Simulation summary

r²SCAN+U run on NbWO4 in I41md finished: highest magnetic moment on any atom = 1.36 μB, saturation magnetic polarisation Js = 0.00 T, lowest energy among non-FM spin configurations, referenced to FM = -12 meV per magnetic atom
r²SCAN+rVV10 run on SnHfCuO5 in P2_12_12_1, #19 finished: theoretical density = 7.63 g/cm3, decomposition energy ΔEd (compound minus competing phases) = 159 meV atom⁻¹, cohesive energy = 5.79 eV atom⁻¹
DFT-r2SCAN run on VPt2Al3 in R-3m finished: enthalpy of formation = -0.92 eV atom⁻¹
DFT-r2SCAN run on CrNaP2S6(1 1 3) surface in Fdd2, #43 (remark: may be polar) finished: E_surf = 0.43 J m-2
AMSET (on r²SCAN's bands) run on ordered Cd0.5Zn0.5GeP2 in I-4, #82, light: 520, lifetime: 1, gap: HSE06, bands: semilocal finished: μn in the cell = 866.2 cm² V⁻¹ s⁻¹, hole mobility μp in the solar cell = 299.4 cm² V⁻¹ s⁻¹
r²SCANh run on CuNiF7 in P-1 finished: calculated bandgap = 1.50 eV
DFT-r2SCAN run on Cr4FeLiS8 in F-43m, #216 finished: cell volume per atom = 17.8 Å3/atom
DFT-r2SCAN run on TiCuSe2 in R3m, #160, NSP calculation finished: theoretical density = 5.86 g/cm3, cohesive energy = 4.28 eV atom⁻¹, Fermi-level density of states = 0.636 per eV per atom
DFT-r2SCAN run on Rh2Cu3CaGe2O12 in Pn-3, #201 finished: theoretical density = 6.59 g/cm3, cohesive energy = 4.71 eV atom⁻¹, Fermi-level density of states = 0.332 per eV per atom
DFT-r2SCAN run on MnBi2O6 in P312, #149 finished: calculated bandgap = 1.31 eV
r²SCAN+U+rVV10 run on GaCu2O4 in Imma, #74 finished: bulk modulus K = 197 GPa
DFT-r2SCAN run on V4SiC3 in P63/mmc finished: magnetization M = 0.00 Bohr magnetons per atom
DFT-r2SCAN run on ErEuCe3N5 in P-3m1, #164 finished: cell volume per atom = 15.9 Å3/atom
r²SCAN+DMFT at 600 K with a fixed double counting, paramagnetic run on Cu3Sr2BaO6 in P6/mmm, #191, double counting: fixed, kelvin: 600 finished: paramagnetic DMFT band gap = 0.0 eV, largest dynamically screened local magnetic moment along a single axis in the paramagnetic phase (DMFT) = 0.17 μB, maximum instantaneous local moment along a single axis (DMFT) = 0.75 μB
the RPA on the bulk modulus (on r²SCAN's orbitals) run on In2HgAg5 in Amm2, #38 finished: bulk modulus K calculated within the RPA = 86 GPa
DFT-r2SCAN run on SrCa2In2N4 in C2/m finished: highest magnetic moment on any atom = 0.22 μB, saturation magnetic polarisation Js = 0.00 T, modulus of the electron spin polarization P(EF) = 0.00 %, lowest energy among non-FM spin configurations, referenced to FM = -23 meV per magnetic atom
r²SCAN+D4 run on Bi5O7I in Ibca, (001) surface finished: IP = 5.57 eV
r²SCAN+U run on WFe3O6 in Ia-3, #206 finished: calculated bandgap = 0.96 eV
DFT-PBEsol run on BiAu3Pt2La3(21-31) surface in P-62m, #189 finished: E_surf = 0.96 J m-2
r²SCANh run on Mg6SbAs3 in Ia-3 finished: magnetization M = 0.00 Bohr magnetons per atom
DFT-r2SCAN run on zinc silicate-III(0 1 1) surface finished: E_surf = 0.88 J m-2
r²SCAN+rVV10 run on NbV2Se3 in Cmcm finished: cell volume per atom = 18.6 Å3/atom
DFT-r2SCAN run on Ge5SiO12 in P-1, #2 finished: cell volume per atom = 8.9 Å3/atom
DFT-r2SCAN run on olivine-type Mg2GeS4 finished: cell volume per atom = 20.6 Å3/atom
DFT-r2SCAN run on CdBaPF in P6_3mc, #186 finished: magnetization M = 0.00 Bohr magnetons per atom
r²SCAN+rVV10 run on GeSb2Se7 in R-3m, #166 finished: theoretical density = 6.02 g/cm3, decomposition energy ΔEd (compound minus competing phases) = 207 meV atom⁻¹, cohesive energy = 2.89 eV atom⁻¹, Fermi-level density of states = 0.61 per eV per atom
DFT-HSE06 run on ordered In0.5Al0.5Se in I4/mcm, #140 finished: calculated lowest direct bandgap = 0.32 eV, calculated band gap including spin-orbit coupling = 0.10 eV
DFT-r2SCAN run on CoFe5Li6As6(0 0 1) surface in C222, #21 finished: work function φ = 2.94 eV
r²SCAN+D4 run on tellurium dioxide (TeO2) in Pbcn, #60 finished: cell volume per atom = 17.0 Å3/atom; vs experiment: TeO2 (P41212): volume 14.66 Å³/atom (diffraction)
r²SCAN+rVV10 run on V2TaZrSe6 in Pmc2_1, #26 finished: magnetization M = 0.00 Bohr magnetons per atom
DFT-r2SCAN run on CuCo2Ge3 in P2_12_12_1, #19 finished: highest magnetic moment on any atom = 0.74 μB, saturation magnetic polarisation Js = 0.12 T, modulus of the electron spin polarization P(EF) = 33 %, lowest energy among non-FM spin configurations, referenced to FM = 17 meV per magnetic atom
DFT-r2SCAN run on CsAs2Cl7 in Pnma, #62 finished: magnetization M = 0.00 Bohr magnetons per atom